First-principles data

Within SCAN, cubic tetranickel nitride ((001) plane strained biaxially by +2.4%, remaining dimensions unchanged) (remark: doubtful: the cells may be in different spin or electronic states, so their differences needn't come from the stated change) is found to have an electronic DOS in a window of about ±0.2 eV centered on the Fermi energy of 1.289 states/eV per atom, a spin polarisation near the Fermi level of -57.80 % and a maximum site-projected spin moment of 0.853 Bohr magnetons. SrIn2PbCl6 (R3) was studied in PBEsol, where its harmonic mean of the directional hole effective masses equals 2.948 m₀, its Voigt–Reuss–Hill shear modulus equals 4.74 GPa, its polycrystalline Young's modulus (Hill) equals 13.08 GPa, its C11 equals 31.43 GPa and its C12 equals 22.96 GPa. Mg4NbPN6 (Cm) (using the Mg4AsPN6 cell parameters) was studied in RS-DDH, where its computed bandgap energy equals 4.07 eV. Within PBEsol+SOC, Cu2Ag (P4/nmm) is found to have an electronic DOS in a window of about ±0.2 eV centered on the Fermi energy of 0.308 states/eV per atom. Within PBEsol, ZrVAg (P4/nmm) is found to have a C33 of 158.6 GPa, a C44 of 30.43 GPa, a direction-averaged Drude plasma frequency of 4.156 eV, an in-plane Drude plasma frequency of 4.514 eV, an intraband plasma frequency ω_p (E ∥ c) of 3.329 eV and a bulk resistivity × MFP, directional mean of 11.68 10⁻¹⁶ Ω m². Within PET-OMAD-S (machine-learned potential), In4BiSb2Se (I-42m) ((100) plane strained biaxially by +2%, remaining dimensions unchanged) (remark: without LO-TO splitting) is found to have an ω_max(Γ) of 166 cm-1. Within r²SCAN, Ru2Rh2Co (Immm) is found to have a formation enthalpy of 0.09 eV atom⁻¹. Within LDA, Zr3Se2 (I4/mmm) is found to have a formation enthalpy of -1.13 eV atom⁻¹. Within BLYP+U, anti-ThCr2Si2-type Gd2BiO2 (+2% (001) biaxial strain) is found to have a computed bandgap energy of 0.00 eV. ordered Al0.75In0.25Se2 (Cm) was studied in rVV10, where its harmonic mean of the directional hole effective masses equals 0.602 m₀ and its frequency of the highest optical mode at Γ in the computed cell equals 337.0 cm-1. MoVAl6 (P4/mmm) was studied in LDA, where its electronic DOS in a window of about ±0.2 eV centered on the Fermi energy equals 0.541 states/eV per atom. Within PET-MAD-S 1.6 (machine-learned potential), rock-salt TiN (Fm-3m) (+2% biaxial strain in the (111) plane) is found to have an atomic volume of 9.8 Å^3/atom. In experiments on unstrained TiN (Fm-3m), the volume is 9.51 Å³/atom (diffraction). Ca4PCl5 (C2/m) (under uniaxial strain of -2% in the [100] direction) was studied in r²SCAN, where its computed lowest direct bandgap equals 2.321 eV. Ba2LaTaO6 (R-3) (-3% (0001) biaxial strain) was studied in r2SCAN+D3(BJ)-ATM, where its atomic volume equals 15.8 Å^3/atom. Within optB88-vdW, Cs2SrZn2Se4 (C2/m) is found to have a formation enthalpy of -1.27 eV atom⁻¹. Within HSE06, La4PtIn3 (Pmm2) is found to have an electronic DOS in a window of about ±0.2 eV centered on the Fermi energy of 0.626 states/eV per atom.